Calculated properties

compound  symmetry  system  experiment  theory  remark  result
intermetallic Mg7Sn  P-6m2, hexagonal  -  -  GGA-PBEsol  -  crystal density 2.667 g/cm³; average nearest-neighbor distance 3.122 Å; mean Sn-site bond distance (CN = 12) 3.171 Å
ordered Mg0.25Zn0.75O  P3m1, trigonal  +3% biaxial strain in the (0001) plane, other dimensions held  -  PBE+D4  -  direction-averaged hole mass mh (harmonic mean) 0.776 m_0
Pb3ZrTi2O9 (lead zirconium titanium oxide)  Pmm2, orthorhombic  +1.6% biaxial strain in the (001) plane  -  GGA-PBE  doubtful  c 4.450 Å
ordered Ge0.2Si0.8C  R3m, rhombohedral  at 6 GPa  -  GFN1-xTB (tight binding)  -  calculated band-gap energy 0.00 eV
Ga2NAs  P3m1, trigonal  +1% biaxial strain in the (10-10) plane  -  PBE+D3  -  average DOS within approximately ±0.2 eV of the Fermi level 0.151 states/eV per atom; avg. Fermi velocity vF 3.926 10⁵ m/s; strain energy 1.903 meV/atom; mean biaxial stress (tension positive) 1.657 GPa
InGaZnO4  R3m  +0.8% biaxial strain in the (0001) plane  -  GGA-PBE  -  relative change in the (0001) interplanar spacing -0.760 %
W2C (tungsten hemicarbide)  P-31m, trigonal  -1.5% biaxial strain in the (0001) plane  -  rSCAN  -  cell volume per atom 12.2 Å^3/atom
Al2InP2As  P3m1, trigonal  -  -  LAK  -  bulk modulus 76 GPa
ordered Ge0.375Si0.625  P3m1, trigonal  -3% biaxial strain in the (0001) plane  -  MACE-MPA-0 (machine-learned potential)  -  cell volume per atom 20.5 Å^3/atom
Ba2ZrTiO6  Fm-3m  at 5 GPa  Ba2ZrTiO6 (alloy, Pm-3m) at ambient pressure: band gap 3.3 eV (diffuse reflectance)  rSCAN  -  calculated band-gap energy 2.81 eV
ordered Mg0.5Cd0.5Te  P3m1, trigonal  +1.5% shear strain between [1-100] and [0001]  -  LDA  -  CBM effective mass 0.10 m_0
hexagonal close-packed elemental lithium  -  +5.4% shear strain between [11-20] and [1-100]  -  RPBE  -  lowest optical phonon frequency at Γ (imaginary shown as negative) 107.6 cm-1
NaLaTi2O6 (sodium lanthanum titanate)  P4/mmm, tetragonal  at 12 GPa  -  GGA-PBE  -  cell volume per atom 11.2 Å^3/atom
Sn2Ge2SSe3  Pm  -1% biaxial strain in the (001) plane  -  r2SCAN+rVV10  -  cell volume per atom 24.6 Å^3/atom
SrZrN2 (strontium zirconium nitride)  R-3m, rhombohedral  -  -  PET-MAD-S 1.6 (machine-learned potential)  without LO-TO splitting  highest optical phonon frequency at Γ 601 cm-1
Al4TeSe2S  P3m1, trigonal  -  -  PBE+D3(BJ)  -  direction-averaged hole mass mh (harmonic mean) 0.312 m_0
Ga2Te2ClI  -  2D sheet, +3% biaxial strain in its plane  -  HSE03  -  calculated band-gap energy 2.33 eV
FeSn2 (iron distannide)  P4/mmm, tetragonal  -  -  GGA-PBE  -  net spin moment 0.56 Bohr magnetons per atom
Re2W2SSe7  Pm, monoclinic  +1.2% uniaxial strain along [100]  -  r2SCAN+D3(BJ)  -  a 5.788 Å; unit-cell parameter b 3.230 Å; c 12.97 Å; crystal density 9.075 g/cm³; average nearest-neighbor distance 2.475 Å; shortest S nearest-neighbour distance 2.360 Å
ordered In0.375Al0.625N  P3m1, trigonal  +2.25% shear strain between [1-100] and [0001]  -  GGA-PBEsol  -  CBM effective mass 0.19 m_0
In2GaP3  P3m1  +1.5% biaxial strain in the (0001) plane  -  WC  -  direction-averaged hole mass mh (harmonic mean) 0.184 m_0
gamma-magnesium dihydride  Pbcn, orthorhombic  started as Pca21  MgH2 (P42/mnm): volume 10.27 Å³/atom (diffraction)  PET-OMAD-S (machine-learned potential)  -  cell volume per atom 9.8 Å^3/atom
Pd2NI  P4_2, tetragonal  -  -  GGA-PBE  -  average DOS within approximately ±0.4 eV of the Fermi level 0.707 states/eV per atom
Cr2Fe2C (chromium iron carbide)  P4/mmm, tetragonal  -  -  vdW-DF  doubtful  formation energy 0.19 eV per atom
In6TeS2Se3  -  2D sheet  -  GGA-PBE  -  a 7.054 Å; average nearest-neighbor distance 2.647 Å; separation of the outermost nuclei along the surface normal 5.636 Å; shortest S nearest-neighbour distance 2.566 Å; distance from sulfur to the furthest atom in its first coordination sphere 2.566 Å
Al2InGa3As6 (aluminum indium gallium arsenide)  P31m, trigonal  +0.8% biaxial strain in the (0001) plane  -  HSE06@PBE  -  calculated band-gap energy 1.06 eV
WTi3O8 (tungsten titanium oxide)  Cm, monoclinic  -0.8% biaxial strain in the (001) plane  -  LDA  -  a 9.697 Å; unit-cell parameter b 3.870 Å; c 7.520 Å; crystal density 5.793 g/cm³; average nearest-neighbor distance 1.909 Å; shortest O nearest-neighbour distance 1.878 Å
Pb2SnTiO6 (lead tin titanium oxide)  P4/mmm, tetragonal  at 2 GPa  -  GGA-PBEsol  -  direction-averaged hole mass mh (harmonic mean) 0.460 m_0
Mo3ReS8 (molybdenum rhenium sulfide)  P-6m2, hexagonal  +3% biaxial strain in the (0001) plane  -  PBE+D3(BJ)  doubtful  average DOS within approximately ±0.4 eV of the Fermi level 0.256 states/eV per atom; near-EF spin polarization 17.95 %
ordered Cd0.5Zn0.5Te  P-4m2, tetragonal  -  -  GGA-PBEsol  -  a 4.427 Å; c 6.321 Å; crystal density 5.805 g/cm³; average nearest-neighbor distance 2.685 Å; shortest Cd nearest-neighbour distance 2.795 Å; distance from cadmium to the furthest atom in its first coordination sphere 2.795 Å
high quartz (silicon(IV) oxide)  -  -2.4% biaxial strain in the (0001) plane  unstrained SiO2 (P6222): volume 13.23 Å³/atom (diffraction)  Tersoff (force field)  -  cell volume per atom 14.0 Å^3/atom
SnBaN2C2S2Cl2  Pm, monoclinic  -  -  GGA-PBEsol  -  shortest Sn nearest-neighbour distance 2.580 Å; distance from tin to the furthest atom in its first coordination sphere 2.957 Å